compound, symmetry, system, theory, remark, result, lab value
Fe2CoAg, Pmmm, "(110) surface, 8.6 Å film", PBEsol, -, magnetization M 1.84 Bohr magnetons per atom, -
Ni2SiGe, Pmc21, -, MACE-MPA-0 (machine-learned potential), -, formation enthalpy -0.39 eV per atom, -
Co, Fm-3m, -, PBEsol, -, density of states at the Fermi level 1.235 states/eV per atom; mean magnitude of the group velocity on the Fermi surface 3.724 10⁵ m/s; spin polarization near the Fermi level -73.88 %; largest on-site spin moment 1.736 μ_B, "Co (cubic close-packed (fcc), nanocrystalline, Fm-3m): ordered moment = 1.8 μB (film, 21.6 nm, for Co, 300 K, SQUID magnetometry)"
WMoS2Se2, P-6m2, "Bi substituting for Mo, 1 in 4", LDA, -, calculated widest band gap in the vicinity of the Fermi level 0.371 eV; calculated energy of the lowest unoccupied state relative to the highest occupied state 0.000 eV, "WMoS2Se2 (alloy, P63/mmc): optical gap = 1.74 eV (nanostructure, UV-Vis absorbance)"
Br3Mg2PSn, P4/mmm, -, MACE-MPA-0 (machine-learned potential), -, c44 14.52 GPa; polycrystalline Poisson's ratio ν (Hill average) 0.270; polycrystalline longitudinal sound velocity 3.911 km s⁻¹; transverse sound velocity vt of the polycrystalline aggregate 2.197 km s⁻¹; elastic Debye temperature θD 245.2 K, -
KYAl8, C2/m, -, LDA, -, lattice constant a 11.97 Å; b-axis lattice constant 4.286 Å; c-axis length 8.483 Å; density ρ 2.822 g/cc; nearest-neighbor distance averaged over all atoms 2.692 Å; angle between the a and c axes of the conventional cell 111.5 deg, -
As4BaPd4Sr, C2/m, "antimony at the arsenic position (SbAs) (site 1 of 2), 1 out of 12", r2SCAN, -, density of states within about 0.4 eV of the Fermi energy 0.432 states/eV per atom, -
AuCuSn2(010) surface, Imm2, 15.7 Å thick film, PBE, -, surface formation energy 0.92 J m⁻², -
CdI2-type Se2Sn, -, "ultrathin sheet, 1-layer", PBE+D3(BJ), -, electron affinity 5.20 eV, Se2Sn (P-3m1): electron affinity = 5.18 eV (n-type)
4H-Au, P63/mmc, "(0001) surface, 11.9 Å film", PBEsol, -, density of states within about 0.2 eV of the Fermi energy 0.323 states/eV per atom, -
ordered Ga0.5Al0.5Sb, R3m, "silicon at the gallium position (SiGa), 1 out of 7", LDA, -, "lattice constant a 4.313 Å; c-axis length 21.19 Å; doped-site bond distance d_avg, averaged over the 4 nearest neighbours 2.623 Å; ΔV_atom/V_atom 0.644 %", -
GaInS3, R32, -, HSE06@PBE, -, calculated Eg^dir 1.552 eV, GaInS3 (P61): band gap = 2.73 eV (imaging spectroscopic ellipsometry)
AlB2-type ScB2, P6/mmm, -, LDA, -, density of states within about 0.4 eV of the Fermi energy 0.304 states/eV per atom, -
MoSSe, Cm, "bismuth at the molybdenum position (BiMo) (next to 2 S and 4 Se), 1 out of 8", PBE+D3(BJ), doubtful, total magnetic moment per cell 0.252 μ_B; largest on-site spin moment 0.048 μ_B, -
Ge3SSeTe, P3m1, "ultrathin sheet, 1-layer", r2SCAN+rVV10, doubtful, electron affinity 5.48 eV, -
CGeSi4, Imm2, -, PBEsol, -, average volume per atom 17.0 Å³ per atom, -